r²SCAN+SOC run on CuGe2P3 [Cc] finished: r2SCAN gap with the coupling = 0.18 eV; vs observed: CuGe2P3 (phase not stated): band gap 0.9 eV (298 K)
r²SCAN+SOC run on In2HgTeS3 [P1] finished: r2SCAN gap with the coupling = 1.18 eV
r²SCAN+SOC run on Y2CaS4 [Pnma] finished: r2SCAN gap with the coupling = 2.17 eV
r²SCAN+SOC run on NpK5S6 [C2/m] finished: r2SCAN gap with the coupling = 0.40 eV
r²SCAN+SOC run on Ag2CaBaSb2 [P-3m1] finished: r2SCAN gap with the coupling = 0.00 eV
r²SCAN+SOC run on ThO2 [Pnma] finished: r2SCAN gap with the coupling = 3.99 eV; vs observed: ThO2 (fluorite, Fm-3m): band gap 6.0 eV
r²SCAN+SOC run on GaIn4Br5 [I4/m] finished: r2SCAN gap with the coupling = 1.54 eV
r²SCAN+SOC run on C6H16Br2GeP2 [C2/c] finished: r2SCAN gap with the coupling = 3.70 eV
r²SCAN+SOC run on HfLi2K2Se4 [C2/m] finished: r2SCAN gap with the coupling = 1.34 eV
r²SCAN+SOC run on Al7InLa8O24 [Pm-3m] finished: r2SCAN gap with the coupling = 3.84 eV
r²SCAN+SOC run on Rh2PdK2O6 [C2/m] finished: r2SCAN gap with the coupling = 1.05 eV
r²SCAN+SOC run on LiNa3P2O7 [C222_1] finished: r2SCAN gap with the coupling = 5.82 eV
r²SCAN+SOC run on In2Te3O9 [Pnma] finished: r2SCAN gap with the coupling = 3.52 eV
r²SCAN+SOC run on CeNaBrCl4 [C2/m] finished: r2SCAN gap with the coupling = 1.38 eV
r²SCAN+SOC run on AlSeO4F [C2/c] finished: r2SCAN gap with the coupling = 4.43 eV
r²SCAN+SOC run on RuMnTaGe [F-43m] finished: r2SCAN gap with the coupling = 0.00 eV